First-principles data

Task: estimate the Stillinger-Weber (force field) result for HgZnTe2 [R3m].
Answer: energy relative to the P3m1 order with 33% unlike pairs -0.010 meV/atom

Q: What does SevenNet-l3i5 (machine-learned potential) give for PtCu2Al2 [R3m]?
A: The energy of formation is -0.3 eV/atom.

Q: What does PBEsol give for ordered Zr<sub>0.2</sub>Ti<sub>0.8</sub>N [No. 71]?
A: The lattice constant a is 3.023 Å, the lattice constant b is 4.294 Å, the lattice constant c is 15.16 Å, the density is 5.952 g/cm³, the mean distance to the nearest neighbour is 2.109 Å and the shortest distance from Ti to its first shell of neighbours is 2.095 Å.

Task: estimate the PBEsol result for ordered Ta<sub>0.25</sub>Nb<sub>0.75</sub>N [No. 166] (at 5 GPa).
Answer: volume 10 Å³/atom

Q: What does AM05 give for Ba2CaTi3O9 [Cmmm] (+3.6% shear strain between [001] and [100])?
A: The hole mass (harmonic mean over directions) is 1.149 m_e.

Task: estimate the LDA result for diamond cubic elemental silicon [No. 227].
Answer: volume 20 Å³/atom
When Si (Fd-3m) is measured, the volume is 20.02 Å³/atom (298 K, diffraction).

Q: What does GFN1-xTB (tight binding) give for ordered Sn<sub>0.5</sub>Ge<sub>0.5</sub> [No. 216]?
A: The bulk modulus is 65 GPa.

Task: estimate the PBEsol result for Mg<sub>2</sub>ZnO<sub>3</sub> [No. 164].
Answer: static permittivity 15

Task: estimate the r2SCAN+rVV10 result for CrZrCN [No. 160] (-0.5% biaxial strain in the (0001) plane) (remark: not the ground state).
Answer: density of states within about 0.2 eV of the Fermi level 0.259 states/eV per atom, mean Fermi velocity 4.026 10⁵ m/s, spin polarisation near the Fermi level 53.74 % and largest spin moment on one atom 2.748 μB

Q: What does PBEsol give for dititanium carbide [No. 227]?
A: The density of states within about 0.4 eV of the Fermi level is 0.539 states/eV per atom.

Task: estimate the r2SCAN result for Mn5Se8 [C2/m] (remark: doubtful: it includes the strain energy of another functional's geometry).
Answer: energy of formation -0.6 eV/atom

Task: estimate the PBE result for Cd3CSe [Pmmm].
Answer: volume 22 Å³/atom

Task: estimate the PBE result for NaSr3BiO6 [R-3c] (+2.4% uniaxial strain along [1-100]) (remark: doubtful).
Answer: hole mass (harmonic mean over directions) 2.410 m_e

Q: What does HSE06@PBE give for AlB<sub>3</sub>P<sub>4</sub> [No. 25]?
A: The theoretical band gap is 0.8 eV.

Q: What does PBEsol give for a 2D form of Hf<sub>2</sub>ZrS<sub>4</sub>Se<sub>2</sub>?
A: The ionization energy is 5.9 eV.

Q: What does PBE+D3(BJ) give for ordered InSe<sub>0.75</sub>S<sub>0.25</sub> [No. 8] (-1.5% biaxial strain in the (100) plane)?
A: The lattice constant a is 16.86 Å, the lattice constant b is 3.939 Å, the lattice constant c is 6.819 Å, the density is 5.390 g/cm³, the mean distance to the nearest neighbour is 2.602 Å and the shortest distance from Se to its first shell of neighbours is 2.636 Å.

Q: What does PBE+U give for NaNiAlF<sub>6</sub> [No. 150]?
A: The largest spin moment on one atom is 1.860 μB.

Q: What does LDA give for NiCO3 [R-3c]?
A: The largest spin moment on one atom is 1.478 μB.
In the lab, it shows an ordered moment of 1.9 μB (for Ni, at 4.5 K, by neutron diffraction, on a powder).

Task: estimate the r2SCAN+rVV10 result for LiNiP<sub>2</sub>O<sub>7</sub> [No. 5].
Answer: largest spin moment on one atom 0.979 μB

Task: estimate the revPBE result for Ca2Ni6P5 [I4/mmm].
Answer: density of states within about 0.4 eV of the Fermi level 0.554 states/eV per atom

Q: What does SevenNet-l3i5 (machine-learned potential) give for ZrNbN<sub>2</sub> [No. 187] (-3% biaxial strain in the (0001) plane)?
A: The lowest optical phonon at the zone centre (negative if imaginary) is 165.0 cm⁻¹.

Q: What does PBE give for Cd<sub>4</sub>Hg<sub>2</sub>S<sub>5</sub>Te [No. 156] (remark: doubtful: the k-mesh, or the interpolation on it, may be too coarse)?
A: The shear modulus (Hill average) is 13.08 GPa, the Young's modulus (Hill average) is 35.97 GPa, the elastic constant C11 is 69.35 GPa, the elastic constant C12 is 42.04 GPa, the Poisson's ratio (Hill average) is 0.375 and the longitudinal speed of sound in a polycrystal is 3.401 km/s.

Q: What does PBE+D3(BJ) give for Al<sub>4</sub>Te<sub>2</sub>SeS [No. 156]?
A: The energy of formation is -0.5 eV/atom.

Q: What does SCAN give for RuRh [No. 221] (remark: doubtful)?
A: The volume is 14 Å³/atom.

Task: estimate the PBEsol result for BaPbHf<sub>2</sub>O<sub>6</sub> [No. 25].
Answer: volume 14 Å³/atom

Task: estimate the PET-OMAD-S+D3(BJ) (machine-learned potential) result for Y<sub>2</sub>ScInN<sub>4</sub> [No. 139] (+2% biaxial strain in the (110) plane) (remark: without LO-TO splitting).
Answer: top optical phonon 493 cm-1

Task: estimate the PBE result for TaTiO<sub>4</sub> [No. 113].
Answer: theoretical band gap 0.0 eV

Q: What does r2SCAN give for Fe<sub>2</sub>Nb<sub>2</sub>O<sub>7</sub> [No. 46]?
A: The theoretical gap between filled and empty bands at the mesh's k-points, which can be wider than the band gap (0 if under 0.1 eV) is 0.81 eV.

Q: What does rVV10 give for a sheet of GeSb2Se2Te2 (+2% uniaxial strain in its plane, at right angles to a shortest lattice vector) (remark: doubtful)?
A: The ionization energy is 4.6 eV.

Task: estimate the WC result for ordered In<sub>0.5</sub>Ga<sub>1.5</sub>O<sub>3</sub> [No. 146] (-1.5% biaxial strain in the (0001) plane).
Answer: theoretical smallest direct gap 2.593 eV
Experimentally, In0.5Ga1.5O3 (alloy, monoclinic beta-Ga2O3 type (dominant), C2/m) has a band gap of 4.55 eV (film).

Task: estimate the MACE-MPA-0 (machine-learned potential) result for NaLiLa<sub>2</sub>Sn<sub>4</sub>O<sub>12</sub> [No. 6].
Answer: volume 13 Å³/atom

Q: What does LDA give for hexagonal zinc metatitanate (remark: without LO-TO splitting)?
A: The top optical phonon is 706 cm-1.